Calculated properties

## Ca3WO6 (R-3, No. 148), Br_O defect (site 2 of 2), 1 of 24 replaced
PBEsol results
calculated widest gap near the Fermi level: 3.349 eV
calculated gap between filled and empty levels: 0.000 eV
lab value: undoped Ca3WO6 (P21/c): band gap 3.6 eV (powder, diffuse reflectance)

## SrNiF6 (R-3m), (11-20) surface, 10.7 Å film
HSE06 results
electron affinity: 7.06 eV

## Ti2RuFe2IrZn2 (P-4m2)
PBEsol results
density of states within about 0.4 eV of the Fermi level: 0.951 states/eV per atom
spin polarisation near the Fermi level: -59.91 %
largest spin moment on one atom: 1.597 μB

## Pb2HgS2I2 (C2/m, No. 12), (010)-oriented surface, 4.4-Å-thick slab
HISS results
remark: doubtful: it includes the strain energy of another functional's geometry
surface energy: 0.14 J/m²